Simulation summary

We ran GGA-PBEsol on SnGeSiN4 (Pm) (remark: doubtful) and found that its E_f is -0.26 eV atom⁻¹.
We ran GGA-PBE on AlBa2Sb (Amm2) and found that its E_f is -0.63 eV atom⁻¹.
When rock-salt CZr (Fm-3m) is calculated with PET-OMAD-S (machine-learned potential), the E_f is -0.94 eV atom⁻¹. Experiment gives it a formation enthalpy of -47.7 kcal/mol, or -1.03 eV/atom (cubic).
We ran GGA-PBE on VSi3C4 (P3m1) and found that its E_f is -0.10 eV atom⁻¹.
When ordered Ga0.6Al0.4As0.2Sb0.8 (Imm2) is calculated with GGA-PBEsol, the E_f is -0.13 eV atom⁻¹.
We ran GGA-PBE on cristobalite-type AsBO4 and found that its E_f is -1.67 eV atom⁻¹.
We ran LDA on a free-standing 2D crystal of Bi3SbTe6 and found that its E_f is -0.12 eV atom⁻¹.
We ran LDA on Ge2O6Sn (C222) and found that its E_f is -1.73 eV atom⁻¹.
When AlB3N4 (P-43m) is calculated with GGA-PBEsol, the E_f is -1.12 eV atom⁻¹.
When Al2As2CsO7Rb (Imm2) is calculated with r²SCAN, the E_f is -2.35 eV atom⁻¹.
We ran r²SCAN on BiISe (Pnma) and found that its E_f is -0.56 eV atom⁻¹. Experimentally, BiISe (Pnma) has a formation enthalpy of -103 kJ/mol, or -0.355 eV per atom (at 298 K, by electromotive force measurements).
When nickeline (NiAs) (P63/mmc) is calculated with GGA-PBE, the E_f is -0.26 eV atom⁻¹. In the lab, it shows a formation enthalpy of -73.3 kJ/mol (298.15 K).